Simulation summary

tetragonal MgB2O4 (#82) was studied in r2SCAN+U, where its calculated bandgap equals 7.47 eV.

Within r2SCAN+rVV10, monoclinic Na2LaBiS4 (#5) is found to have a ΔE_f of -1.51 eV per atom.

tetragonal Cs2PtI2Cl4 (#139) was studied in HSE06 hybrid DFT, where its calculated smallest direct gap equals 1.81 eV.

hexagonal K3P (#194) was studied in HSE06 hybrid DFT, where its calculated smallest direct gap equals 0.90 eV, its ρ equals 1.75 g/cm3 and its decomposition energy (negative if stable) equals -4 meV atom⁻¹.

Within r2SCAN+U, orthorhombic LiMnCl4 (#43) is found to have a maximum local moment m_max of 3.77 Bohr magnetons, a magnetization of 0.36 T and an energy of the lowest non-ferromagnetic order relative to the ferromagnetic state of 5 meV per magnetic atom.

Within HSE06 hybrid DFT, Cs4BaU3O12 (Im-3) is found to have a calculated bandgap of 3.92 eV.

triclinic Lu5YCr2O12 (#1) was studied in r2SCAN+U, where its ρ equals 8.13 g/cm3 and its decomposition energy (negative if stable) equals 17 meV atom⁻¹.

MnAlVO4 (Imma) was studied in r2SCAN+U, where its ρ equals 4.46 g/cm3.

orthorhombic NaCuZrS3 (#63) was studied in HSE06 hybrid DFT, where its calculated bandgap equals 1.47 eV. In the lab, it shows a band gap of 1.4 eV (powder, diffuse reflectance).

Within DFT (PBE), tetragonal Ta5Os2Al (#139) is found to have a magnetization M of 0.00 μB/atom.

tetragonal MgOsN2 (#122) (treated as non-magnetic) was studied in r2SCAN meta-GGA, where its average volume per atom equals 12.5 Å^3/atom.

Within r2SCAN+rVV10, rhombohedral BeTi2N3 (#160) is found to have an average volume per atom of 9.0 Å^3/atom.

rhombohedral MnFeO3 (#148) was studied in r2SCAN+U, where its calculated smallest direct gap equals 0.78 eV.

Within r2SCAN meta-GGA, orthorhombic Y3Os8B6 (#69) is found to have a ΔE_f of -0.42 eV per atom.

trigonal Pd6In5 (#156) was studied in r2SCAN meta-GGA, where its magnetization M equals 0.00 μB/atom.

Within r2SCAN meta-GGA, monoclinic BiGaO3 (#8) is found to have a calculated bandgap of 2.67 eV.

Within r2SCAN+rVV10, orthorhombic HgPt(CN)2 (#31) is found to have an average volume per atom of 16.1 Å^3/atom.

triclinic Li2PtBr5 (#2) was studied in r2SCAN+rVV10, where its ρ equals 5.15 g/cm3 and its cohesive energy equals 3.10 eV per atom.

tetragonal CsCu3O4 (#123) was studied in HSE06 hybrid DFT, where its calculated smallest direct gap equals 2.91 eV.

tetragonal Ba2TaO3N (#107) was studied in r2SCAN+rVV10, where its average volume per atom equals 16.2 Å^3/atom.

Within DD-r2SCANH with spin-orbit coupling, monoclinic KSbB2O6 (#9) is found to have a DD-r2SCANH minimum direct gap minus fundamental gap of 0.30 eV.

Within r2SCAN meta-GGA, orthorhombic WMoC (#33) is found to have an average volume per atom of 12.4 Å^3/atom.

hexagonal VFe6Ge6 (#191) was studied in DFT (PBE), where its average volume per atom equals 13.4 Å^3/atom.

tetragonal Li2SrGeO4 (#121) was studied in an optimally tuned hybrid with spin-orbit coupling, where its calculated bandgap equals 7.44 eV.

trigonal MgCd(BF4)F3 (#147) was studied in r2SCAN+rVV10, where its average volume per atom equals 12.7 Å^3/atom.

rhombohedral Ba2Ir3Cd (#166) was studied in r2SCAN meta-GGA, where its magnetization M equals 0.00 μB/atom.

Within HSE06 hybrid DFT, Ti2O3(SO4) (Pna21) is found to have a calculated smallest direct gap of 5.23 eV, a ρ of 2.47 g/cm3 and a decomposition energy (negative if stable) of 28 meV atom⁻¹.

rhombohedral ZrCl (#166) was studied in r2SCAN+rVV10, where its ΔE_f equals -1.59 eV per atom. Experimentally, ZrCl (R-3m) has a formation enthalpy of -63 kcal/mol, or -1.37 eV/atom (single crystal, 298.15 K).

tetragonal Ca2MgWO6 (#87) was studied in HSE06 hybrid DFT, where its calculated smallest direct gap equals 4.77 eV, its ρ equals 5.51 g/cm3 and its decomposition energy (negative if stable) equals 32 meV atom⁻¹.

Within r2SCAN, of the electrons alone, orthorhombic HgS (#62) is found to have a real part of the refractive index of 2.654 and a Δn of 0.551. Measurements on HgS (cinnabar, P3121) find a refractive index of 2.854 (at 589 nm) and a size of the birefringence of 0.351 (single crystal, at 589 nm).

hexagonal BaIn2Cl6 (#188) was studied in r2SCAN meta-GGA, where its average volume per atom equals 33.8 Å^3/atom.

monoclinic BaB4O7 (#5) was studied in G0W0 with the Bethe-Salpeter equation (from r2SCAN) (remark: estimated for the indirect exciton, with the direct one at 9.12 eV), where its calculated E_g^opt (G0W0+BSE) equals 8.93 eV.